DFT results

formula  space group  system  measured  theory  result
Pb₃HgS₃Se  #160  -  -  HSE06  calculated smallest direct gap 1.063 eV
CaTiIrGa  #216  -  -  r2SCAN0  calculated smallest direct gap 2.908 eV
KRb₃Li₄Te₄  #107  -0.5% isotropic strain within the (001) plane  -  HISS  calculated smallest direct gap 3.472 eV
K₃Na₆SbAs₂O₁₂  #23  lattice fixed to that of Rb₃Na₆SbAs₂O₁₂  -  M05-2X  calculated smallest direct gap 7.979 eV
C₆Br₄O₆Ru₂  #12  under 4 GPa  -  optB88-vdW  calculated smallest direct gap 2.192 eV
delafossite CuInO₂  #166  [0001]–[112̄0] shear strain: +1.12%  -  PBEsol+D3  calculated smallest direct gap 0.622 eV
BaLaS₂F  #129  -  -  revPBE0  calculated smallest direct gap 2.103 eV
AlGeTaO₆  #102  ε_[001] = +2%, uniaxial  -  r2SCAN  calculated smallest direct gap 2.436 eV
Bi2Si2O7  C2/m  +1% biaxial strain in the (001) plane  -  LDA  calculated smallest direct gap 2.253 eV
SrMg₅Te₆  #12  -  -  AM05  calculated smallest direct gap 1.368 eV
C2H2BClF3N  P-1  at 0.5 GPa  -  rVV10  calculated smallest direct gap 4.378 eV
TlSeO₂F  #11  -  -  PBEsol0  calculated smallest direct gap 4.735 eV
Al5BNP3As2  Pm  +1% biaxial strain in the (100) plane  -  CAM-B3LYP  calculated smallest direct gap 3.608 eV
Rb2TeO2F4  I4/m  -0.75% uniaxial strain along [100]  -  GW (G0W0 from r2SCAN)  calculated smallest direct gap 7.483 eV; median photon energy of the optical transitions 17.56 eV
ZnSnO₃  #140  -  ZnSnO3 (R-3): optical gap 3.7 eV (at an unstated temperature, by optical absorption)  HSE06  calculated smallest direct gap 2.229 eV
C4H8Cl2N8Zn  P21/c  at 3 GPa  -  HSE06+D3(BJ)  calculated smallest direct gap 5.788 eV